Formula	Symmetry	Theory	Remark	Calculated bandgap energy [eV]	experimental value
orthorhombic Li3VO4 (lithium orthovanadate)	Pmn21	HSE06 with spin-orbit coupling	-	5.7	optical gap = 3.87 eV (single crystal, UV-visible transmission edge)
trigonal Li-Nb-Ru compound LiNb2Ru3	P-3m1	r2SCAN meta-GGA	-	0.0	-
tetragonal ordered Ba0.5Sr0.5TiO3	I4mm	HSE06 hybrid DFT	-	3.3	Ba0.5Sr0.5TiO3 (alloy, Pm-3m): optical gap = 3.2 eV (film, spin-coated at 8000 rpm on Si, annealed at 850 C, Tauc plot from reflectance)
tetragonal silver indium tin selenide (AgInSnSe4)	I-4	DD-r2SCANH with spin-orbit coupling	-	1.6	AgInSnSe4 (tetragonal): band gap = 0.94 eV
cubic ordered In0.875Ga0.125P	F-43m	r2SCAN+rVV10	-	1.0	-
tetragonal Cd2GeO4 (cadmium orthogermanate)	P4322	HSE06 hybrid DFT	-	2.3	Cd2GeO4 (amorphous): optical gap = 3.4 eV
monoclinic ordered AgGaTe1.5S0.5	C2	HSE06 hybrid DFT	-	1.4	-
orthorhombic ordered TiGe1.5Si0.5	Amm2	r2SCAN meta-GGA	-	0.0	-
Ba2PrOsO6	C2/m	HSE06 hybrid DFT	4f levels left out	2.0	-
rhombohedral scandium chloride (Sc7Cl12)	R3	r2SCAN meta-GGA	-	0.6	-
rhombohedral Ca2PI	R-3m	r2SCAN meta-GGA	-	2.0	-
rhombohedral ordered MgSe0.5S0.5	R3m	r2SCAN meta-GGA	-	3.4	-